At the HSE level, Ga2AlN3 (Imm2) shows a calculated minimum direct band gap of 3.61 eV. As measured, Ga2AlN3 (alloy, P63mc) has a band gap of 4.09 eV (film, photoluminescence peak).
At the HSE level, AuAlTe2 (Ibam) shows a calculated minimum direct band gap of 1.41 eV.
According to HSE, La(CN2)F (Cmcm) has a calculated minimum direct band gap of 3.89 eV.
According to r2SCAN+U, Ba2CuScO4 (P4/mmm) has a calculated minimum direct band gap of 2.76 eV.
At the HSE level, scheelite-type hafnium germanate shows a calculated minimum direct band gap of 6.36 eV.
According to HSE, gamma-Bi2MoO6 has a calculated minimum direct band gap of 3.25 eV.
According to HSE, Zn3BeTe4 (I-42m) has a calculated minimum direct band gap of 2.73 eV.
According to HSE, LuInO3 (P6_3cm) has a calculated minimum direct band gap of 3.55 eV and a calculated E_g (with SOC) of 3.33 eV.
At the r²SCAN level, MgZn4Se5 (P3m1) shows a calculated minimum direct band gap of 1.98 eV.
At the PBE0 level, Mg3SeS2 (P-3m1) shows a calculated minimum direct band gap of 4.54 eV, a density ρ of 3.24 g/cm³ and an E_compound − E_competing phases of 16 meV per atom.
According to HSE, GdRhTe (F-43m) has a calculated minimum direct band gap of 0.97 eV.
According to HSE, TbMoO4Cl (C2/m) (remark: 4f levels left out) has a calculated minimum direct band gap of 4.20 eV.